Computed values

Calculations on MgAl2O4 (space group Imma) (+2.4% biaxial strain in the (010) plane) with rigid-ion Morse (force field) yield a lowest optical-branch frequency at the BZ center (negative for an imaginary mode) of 201.4 cm⁻¹. With DFT-PBE, we obtain for SrPbTi2O6 (space group #38) an E_f of -2.7 eV/atom. Calculations on cubic Ba2BiTaO6 (-0.75% uniaxial strain parallel to [001]) with HSE06@PBE yield a theoretical band gap Eg of 3.8 eV. In the lab, Ba2BiTaO6 (R-3) shows a band gap of 3.2 eV (film, 40 nm, optical absorption). Calculations on HfTa2S5Se (space group #156) with DFT-PBE yield a mean density of states in a window of roughly ±0.2 eV centred on EF of 0.427 states/eV per atom.